FeCoNi (No. 44) by PET-OMat-S (machine-learned potential) → B<sub>0</sub> 61 GPa [experiment: FeCoNi (alloy, Fm-3m): bulk modulus = 177 GPa (from single-crystal sound velocities)]
TaNbP2O10 (P4mm) by MACE-MPA-0 (machine-learned potential) → B<sub>0</sub> 101 GPa
ordered PbTe<sub>0.75</sub>S<sub>0.25</sub> (No. 221) by DFT-LDA → B<sub>0</sub> 52 GPa
ordered HgSe<sub>0.75</sub>S<sub>0.25</sub> (No. 215) by DFT-LDA → B<sub>0</sub> 60 GPa
ordered Al<sub>0.75</sub>Ga<sub>0.25</sub>As (No. 215) by GGA-PBEsol → B<sub>0</sub> 72 GPa
KYCdN2 (P-4m2) by GGA-PBEsol → B<sub>0</sub> 44 GPa
PVO<sub>4</sub> (No. 82) by PET-OMat-S (machine-learned potential) → B<sub>0</sub> 14 GPa
Ga<sub>5</sub>AlSb<sub>4</sub>As<sub>2</sub> (No. 5) by MACE-MPA-0+D3(BJ) (machine-learned potential) → B<sub>0</sub> 57 GPa
ordered PbSe<sub>0.25</sub>S<sub>0.75</sub> (No. 221) by GGA-PBEsol → B<sub>0</sub> 55 GPa
MoGeSi (No. 65) by MACE-MPA-0 (machine-learned potential) → B<sub>0</sub> 185 GPa
ordered Cs<sub>0.5</sub>Rb<sub>0.5</sub>SbO<sub>3</sub> (No. 225) by GGA-PBEsol → B<sub>0</sub> 128 GPa
ordered In<sub>0.4</sub>Al<sub>0.6</sub>As (No. 5) by PET-MAD-S 1.6 (machine-learned potential) → B<sub>0</sub> 63 GPa
ordered GaP<sub>0.8</sub>Sb<sub>0.2</sub> (No. 119) by SevenNet-0 (machine-learned potential) → B<sub>0</sub> 66 GPa
cubic aluminum nitride (No. 216) by PET-OMat-S (machine-learned potential) → B<sub>0</sub> 190 GPa [experiment: AlN (wurtzite, P63mc): bulk modulus = 210 GPa (300 K)]
In6P5As (C222) by PET-OMat-S (machine-learned potential) → B<sub>0</sub> 56 GPa
Fe<sub>3</sub>NiSb<sub>7</sub>As (No. 6) by PET-OMat-S (machine-learned potential) → B<sub>0</sub> 88 GPa
Pb<sub>4</sub>SOSeTe (No. 10) by MACE-MPA-0 (machine-learned potential) → B<sub>0</sub> 36 GPa
cubic indium(III) phosphide (No. 216) by PET-MAD-S 1.6+D3(BJ) (machine-learned potential) → B<sub>0</sub> 67 GPa [experiment: bulk modulus = 71.1 GPa (zincblende, ultrasonic)]
Sn<sub>3</sub>S<sub>5</sub>Se (No. 146) by PET-OMat-S+D3(BJ) (machine-learned potential) → B<sub>0</sub> 28 GPa
cubic SrTiO3 (Pm-3m) by SevenNet-l3i5 (machine-learned potential) → B<sub>0</sub> 165 GPa [experiment: bulk modulus = 174 GPa (cubic perovskite, adiabatic)]
TaTiNb<sub>2</sub>O<sub>8</sub> (No. 47) by MACE-MPA-0 (machine-learned potential) → B<sub>0</sub> 210 GPa
MnFeCo<sub>2</sub> (No. 99) by MEAM (force field) → B<sub>0</sub> 180 GPa
Nb<sub>2</sub>FeNiS<sub>2</sub> (No. 6) by PET-OMat-S (machine-learned potential) (remark: doubtful: it relaxed to a cell whose proportions differ from the given one's by over 8%) → B<sub>0</sub> 128 GPa
Fe<sub>3</sub>Co<sub>2</sub>Ni (No. 123) by EAM (force field) → B<sub>0</sub> 166 GPa
ordered In<sub>0.5</sub>Ga<sub>0.25</sub>Al<sub>0.25</sub>Sb<sub>0.75</sub>As<sub>0.25</sub> (No. 25) by PET-OMat-S (machine-learned potential) → B<sub>0</sub> 44 GPa
GeC3 (P-4m2) by PET-OMat-S (machine-learned potential) → B<sub>0</sub> 248 GPa
ordered Ge<sub>0.5</sub>Si<sub>0.5</sub>P (No. 8) by PET-OMat-S+D3(BJ) (machine-learned potential) → B<sub>0</sub> 29 GPa
Mg2CdCuZn4O8 (Pm) by SevenNet-0 (machine-learned potential) → B<sub>0</sub> 121 GPa
ordered Mg<sub>0.5</sub>Cd<sub>0.5</sub>SiAs<sub>2</sub> (No. 82) by GGA-PBEsol → B<sub>0</sub> 65 GPa
CdSn<sub>2</sub>Cl<sub>6</sub> (No. 162) by GGA-PBEsol → B<sub>0</sub> 39 GPa
Sc2TaNbO8 (C2) by MACE-MPA-0 (machine-learned potential) → B<sub>0</sub> 145 GPa
YScCu<sub>2</sub> (No. 123) by PET-OMAD-S (machine-learned potential) → B<sub>0</sub> 81 GPa